alpha-Zr (P63/mmc) by LDA => mean atomic volume 21.7 Å³/atom; vs experiment: volume = 23.28 Å³/atom (diffraction)